First-principles data

Within DFT-r2SCAN, Zr4InBi (space group Cmmm) (+3% biaxial strain in the (100) plane) is found to have a mean atomic volume of 23.9 A^3/atom.
Within DFT-HSE06, Ta3Ti2W3 (space group Immm) (+0.8% uniaxial strain along [001]) is found to have a mean atomic volume of 16.9 A^3/atom.
Ni2Au3CuSn6 (space group P-31m) (+0.5% biaxial strain in the (0001) plane) was studied in DFT-r2SCAN, where its mean atomic volume equals 20.0 A^3/atom.
Within DFT-HSE06, Pt (space group R$\bar{3}$m, no. 166) ((0001) biaxial strain, ε = +1%) is found to have a mean atomic volume of 15.3 A^3/atom. Experiment gives unstrained Pt (Fm-3m) a volume of 15.08 Å³/atom (diffraction).